Computed values

## monoclinic CdAuKS2 [P2/c, #13], +1% uniaxial strain along [100]
r2SCANh results
calculated band gap: 2.94 eV

## trigonal CuCo7Ta3Ti [P3m1, #156]
r²SCAN results
calculated band gap: 0.00 eV

## Zr3InN2 [P63/mmc], at 8 GPa
PBEsol results
calculated band gap: 0.00 eV

## monoclinic AgLuCa2Te4 [P2/m, #10]
LDA results
calculated band gap: 0.48 eV

## cubic zinc hexafluorotitanate [Fm-3m, #225], at 4 GPa
HSE06 results
calculated band gap: 6.69 eV

## tetragonal MnIr [P4/mmm, #123], +1.5% biaxial strain in the (001) plane
BEEF-vdW results
calculated band gap: 0.00 eV

## tetragonal Bi3Sr4Li4Sb [I4mm, #107], +0.75% uniaxial strain along [100]
evGW0@r2SCAN results
calculated band gap: 1.40 eV

## triclinic AlGaHgSe3Te [P1, #1]
HSE06 results
calculated band gap: 2.01 eV

## La2YNi9 [R-3m]
HSE06 results
calculated band gap: 0.00 eV

## AgFeSnSe4 [Imma], +1% biaxial strain in the (001) plane
HSE06 results
remark: doubtful
calculated band gap: 0.33 eV

## rhombohedral In4AgCu2 [R-3m, #166]
HISS results
calculated band gap: 0.00 eV

## tetragonal InBa2O3F [P4/nmm, #129]
AM05 results
calculated band gap: 2.22 eV
expt.: band gap = 4.28 eV (powder, diffuse reflectance)

## rhombohedral GaVO2 [R-3m, #166]
HSE06 results
calculated band gap: 0.00 eV

## trigonal AlOsKH6 [P312, #149]
HSEsol results
calculated band gap: 3.52 eV

## tetragonal calcium carbide [I4/mmm, #139], -2.4% biaxial strain in the (110) plane
PBE0 results
calculated band gap: 2.94 eV

## orthorhombic AlGa4InAs6 [Pmm2, #25]
r²SCAN results
calculated band gap: 0.92 eV

## rhombohedral CuB2GeO6 [R-3, #148]
PBEsol results
calculated band gap: 0.00 eV

## monoclinic CCl3F3Si [C2/m, #12], at 6 GPa
HSE06+D3 results
calculated band gap: 7.60 eV

## monoclinic OsS2Br12 [C2/m, #12], at 1.5 GPa
HISS results
calculated band gap: 1.76 eV

## Fe2InGa3Se8 [C2], spins alternating (001) planes
PBEsol results
calculated band gap: 0.00 eV

## rhombohedral Mg3Be2Se2Te3 [R3m, #160], +2% biaxial strain in the (0001) plane
HSE06 results
calculated band gap: 2.33 eV

## monoclinic Ga2In2P3As [Pm, #6], +0.75% biaxial strain in the (001) plane
r2SCAN+rVV10 results
calculated band gap: 0.63 eV

## orthorhombic Pb3Se4 [Pbam, #55]
B3PW91 results
calculated band gap: 0.48 eV

## rhombohedral BiCrSe2 [R-3m, #166], on the lattice of CrBiS2
HISS results
calculated band gap: 0.00 eV